Calculated properties

compound; symmetry; case; theory; result; observed
AlSeAt; C2/m; neutral At interstitial, 36-atom cell; r²SCAN+D3(BJ); "net spin moment of the cell 1.002 μB; largest spin moment on one atom 0.347 μB"; -
Y2Sc5N7; C2/m; -; DFT-PBEsol; lowest optical phonon at the zone centre (negative if imaginary) 158.2 cm⁻¹; -
CaBaAs₂; P6̄2m; -; PET-OMat-S (machine-learned potential); bulk modulus 38 GPa; -
NiSrF₄; -; (010) slab, about 7 Å thick (on the ordered crystal's own axes), with H for the outermost F; vdW-DF-cx; electron affinity 4.70 eV; -
FeCu₃S₄; I4̄2m; Sb substituting for Fe, 1 in 4; hybrid DFT (HSE06); "net spin moment of the cell 9.001 μB; largest spin moment on one atom 3.594 μB"; -
Co2Pt; I4/mmm; (110) surface, 5.6 Å film; HISS; "density of states within about 0.2 eV of the Fermi level 0.290 states/eV per atom; spin polarisation near the Fermi level -30.51 %; largest spin moment on one atom 2.278 μB"; -
Tc₂P₃ (100) surface; C2/m; 20.4 Å film; vdW-DF2; work function 5.41 eV; -
W₂VSi₆ (001) surface; C222; 19.3 Å film; DFT (LDA); work function 4.60 eV; -
SnNiPdTi; F4̄3m; neutral Pd vacancy defect, 32-atom cell; MS-PBEl; density of states within about 0.4 eV of the Fermi level 0.608 states/eV per atom; -
SnSSe; P6₃mc; -; RS-DDH; "computed widest gap near the Fermi level 1.516 eV; computed gap between filled and empty levels 1.516 eV"; SnSSe (alloy, P-3m1): band gap = 1.59 eV (nanostructure, diffuse reflectance)
CrLaOSe₂; C2/m; Sn substituting for Cr (12-fold site), 1 in 6; PBEsol+DMFT; "largest lasting moment of a d shell in the paramagnet 3.381 μB; largest instantaneous moment of a d shell 3.586 μB"; -
Ga₆Co₅Mn; Immm; -; MACE-MPA-0 (machine-learned potential); lowest optical phonon at the zone centre (negative if imaginary) 87.92 cm⁻¹; -